Computed values

Within SevenNet-0 (machine-learned potential), Ga2TaScAs2 in F222 is found to have a volume of 17.2 Å³ per atom.

Within PET-OMAD-S+D3(BJ) (machine-learned potential), ordered Hf0.8Ti0.2S2 in C2/m is found to have a volume of 19.6 Å³ per atom.

Ni3CoRh in Imm2 was studied in MACE-MPA-0 (machine-learned potential), where its volume equals 11.8 Å³ per atom.

Within DFT-PBEsol, Al2AsBi in R3m is found to have a volume of 27.6 Å³ per atom.

zinc-blende HgSe was studied in DFT-PBEsol, where its volume equals 29.0 Å³ per atom. Experiment gives it a volume of 28.07 Å³/atom (diffraction).

Ag3O4 in P2_1/c was studied in DFT-PBE, where its volume equals 13.9 Å³ per atom. Experimentally, it has a volume of 12.84 Å³/atom (diffraction).

MnPSe3 in C2/m was studied in rVV10 (remark: not the ground state), where its volume equals 24.0 Å³ per atom.

Within DFT-PBE, Zn2HfBa in P4/mmm is found to have a volume of 23.9 Å³ per atom.

Within DFT-r2SCAN, PdFeB2 in Pmn2_1 is found to have a volume of 8.9 Å³ per atom.

Within GFN1-xTB (tight binding), Al2Ga3InP6 in C2 is found to have a volume of 22.5 Å³ per atom.

Within DFT-PBEsol, PbSnPBr in P2/m is found to have a volume of 27.4 Å³ per atom.

BaSrTiZrO6 in Pmmm was studied in DFT-PBE, where its volume equals 13.9 Å³ per atom.